Simulation summary

With AM05, we obtain for L12 Rh3Sc a cell parameter a of 3.866 angstrom. Measurements on it find a = 3.898 Å (diffraction).
Calculations on EuIr2Si2 in No. 139 with RPBE yield a ΔHf of -0.94 eV per atom.
With GGA-PBE, we obtain for K2CuNbS4 in Fddd a volume of 27.5 Å³/atom. Measurements on it find a volume of 26.50 Å³/atom (diffraction).
With GGA-PBEsol, we obtain for berndtite (S2Sn) in No. 164 a ΔHf of -0.42 eV per atom. Experimentally, S2Sn (P-3m1) has a formation enthalpy of -153.6 kJ/mol (298 K).
Calculations on MgFe2O4 in Imma with PBE+D3 (remark: D3 may have made this false) yield a cell parameter a of 5.871 angstrom, a b-axis length of 5.962 angstrom and a c-axis length of 8.283 angstrom.
With r2SCANh, we obtain for B1 CZr a ΔHf of -1.03 eV per atom. As measured, CZr (Fm-3m) has a formation enthalpy of -44.1 kcal/mol, or -0.956 eV/atom (298 K).
Calculations on cubic EuF2 with vdW-DF2 yield a ΔHf of -4.09 eV per atom. Experiment gives it a formation enthalpy of -1188 kJ/mol.
With HSE, we obtain for half-Heusler LiCdP in F-43m a ΔHf of -0.55 eV per atom.
With BLYP, we obtain for AlCl3 in C2/m (remark: it relaxed far from the starting structure) a theoretical direct band gap of 5.34 eV.
With BEEF-vdW, we obtain for IrAs3 in Im-3 a bulk modulus K of 118 GPa. When it is measured, the bulk modulus is 150 GPa (skutterudite).
With evGW0, we obtain for scheelite CaO4W (using the r²SCAN-relaxed structure) a theoretical direct band gap of 6.89 eV.
With r2SCANh, we obtain for Nd2Te3 in No. 62 a volume of 33.0 Å³/atom. In the lab, it shows a volume of 31.72 Å³/atom (153 K, diffraction).
Calculations on perovskite F3KMg with RPBE yield a high-frequency dielectric constant ε∞ of 2.02. In the lab, F3KMg (Pm-3m) shows an electronic permittivity of 1.85 (single crystal, infrared reflectivity at room temperature).
Calculations on PtSbY in No. 216 with RPBE yield a cell parameter a of 6.669 angstrom. Experiment gives it a = 6.516 Å (diffraction).
Calculations on chalcopyrite AgAlS2 in No. 122 (using the r²SCAN-relaxed structure) with G0W0 from HSE06 yield a theoretical direct band gap of 3.72 eV. Experimentally, it has a band gap of 3.19 eV (the energy of the direct band-edge exciton, at 300 K, by thermoreflectance spectroscopy, on a single crystal).
Calculations on GdPt in No. 62 with GGA-PBEsol (remark: in its own antiferromagnetic order) yield a magnetic moment of 0.00 μ_B/atom. In the lab, it shows a net moment of 3.35 μB/atom (at 4.2 K, from the spontaneous magnetisation).